First-principles data

r2SCAN predicts that Ge3Si7 in I-4m2 has a computed band gap of 0.60 eV. Measurements on Si0.70Ge0.30 (alloy, amorphous) find an optical gap of 1.5 eV (film, hydrogenated amorphous alloy).
PBEsol gives AgAu2Sn in F-43m a lattice constant a of 6.682 Å, a density of 13.81 g/cm³ and a mean distance to the nearest neighbour of 2.893 Å.
WC predicts that L12 LuAl3 (-1% isotropic strain within the (001) plane) has a density of states within about 0.2 eV of the Fermi level of 0.326 states/eV per atom.
HSE06 predicts that In2SeS in P-6m2 has a computed smallest direct gap of 1.268 eV.
PET-OMat-S (machine-learned potential) predicts that TaNb3As2Bi2 in Pmm2 has a lowest optical phonon at the zone centre (negative if imaginary) of 47.06 cm⁻¹.
PBEsol predicts that La2ZrTiO7 in Cmc21 (under uniaxial strain of +2% in the [100] direction) has a computed band gap of 2.86 eV.
PBEsol predicts that SrAl2Ag in P4/mmm has a volume of 21.3 Å³/atom.
PBEsol predicts that Pt in Fm-3m has a volume of 15.0 Å³/atom. Experiment gives it a volume of 15.09 Å³/atom (diffraction).